1. Ca5As8 [C2/m, no. 12]: DFT-PBEsol bulk modulus K 48 GPa
2. BeO [P42/mnm, no. 136], +4.5% biaxial strain in the (110) plane: AM05 atomic volume 7.7 Å³/atom; vs measured: unstrained BeO (P42/mnm): volume = 6.97 Å³/atom (diffraction)
3. Ag2Al7 [P-31m]: EAM (force field) bulk modulus K 94 GPa
4. CsRb5C2O6F2 [Pm, no. 6]: vdW-DF2 formation enthalpy -2.19 eV/atom